Calculated properties

1. In₆P₄SbAs (C222, No. 21): HSE06 hole effective mass mh* harmonically averaged over directions 0.132 m_e
2. Bi₄Au₄O₄Se₃S (Imm2, No. 44): r²SCAN formation energy per atom -0.68 eV atom⁻¹
3. Cu₄RhTa (F4̄3m, No. 216), neutral Cu antisite on the Ta site, 24-atom supercell: r²SCAN electronic density of states near the Fermi level (within about 0.4 eV) 0.490 states/eV per atom
4. K3NaCu2P2 (Pm), Cs substituting for K (site 2 of 3), 1 in 12: r²SCAN cell parameter a 6.175 Å, unit cell dimension b 5.552 Å, cell parameter along the c axis 6.101 Å, mean distance between the dopant and its 15 nearest neighbours 3.574 Å, volume change per atom 3.040 %
5. Pd₆Ge₂As (P31m, No. 157), substitutional Pb impurity at the Ge site, 1 of 12 replaced: r²SCAN cell parameter a 6.830 Å, cell parameter along the c axis 3.418 Å, mean distance between the dopant and its 9 nearest neighbours 2.791 Å, volume change per atom 1.365 %
6. GaIn₅Y₆ (100) (Cmmm, No. 65), film thickness 7.8 Å: HSEsol (remark: doubtful: it includes the strain energy of another functional's geometry) surface energy per unit area 1.08 J/m2
7. aluminum niobate (AlNbO₄) (P2/c, No. 13): SCAN calculated widest band gap in the vicinity of the Fermi level 3.671 eV, calculated HOMO-LUMO energy gap ΔEHL 3.671 eV
8. PbLi₂Na₂Sb₂ (0001) (R3̄m, No. 166), film thickness 8.4 Å: optB88-vdW IP 2.86 eV
9. Au₃Pt (110) (P4/mmm, No. 123), film thickness 6.1 Å: PBEsol work function φ 5.49 eV
10. CsAcTe2 (R-3m), (11-20) surface, 9.7 Å film: r2SCAN+D4+SOC (remark: doubtful: it includes the strain energy of another functional's geometry) surface energy per unit area 0.49 J/m2
11. Ti4Nb3Pd (Pmmm), neutral Pd vacancy, 32-atom cell, from the pure elements: PET-MAD-S 1.6 (machine-learned potential) E_f 2.99 eV
12. NiCo₃Fe₄B₄ (Amm2, No. 38), neutral vacant Co site (next to 4 B, 4 Co, 4 Fe and 3 Ni), 36-atom supercell, referenced to the pure elements: BEEF-vdW (remark: doubtful: it includes the strain energy of another functional's geometry) E_f 1.74 eV
13. fcc neptunium dihydride, substitutional Ti impurity at the Np site, 1 of 8 replaced: r²SCAN (remark: not the ground state; doubtful: the cells may be in different spin or electronic states, so their differences needn't come from the stated change) ΔE_sub -0.53 eV
14. zinc silicate (Zn₂SiO₄) (R3̄, No. 148): PBEsol mean atomic volume 12.4 Å3/atom; vs experiment: volume 12.52 Å³/atom (diffraction)
15. α-germanium selenide, substitutional Nb impurity at the Ge site, dopant: Nb, 25%: PBEsol+DMFT largest persistent d-electron local moment in the paramagnet 0.204 μB, maximum equal-time d-shell moment 1.739 μB
16. NiCo₄ (001) (Immm, No. 71), film thickness 18.3 Å: PBEsol electronic density of states near the Fermi level (within about 0.2 eV) 1.151 states/eV per atom, spin polarization P close to the Fermi level -74.84 %, max. atomic spin moment ms 1.863 μB